r²SCAN run on LaSiAs₃ (space group Pna2₁, #33) finished: cell volume per atom = 24.4 Å³ per atom; vs measured: LaSiAs3 (Pbca): volume = 23.89 Å³/atom (diffraction)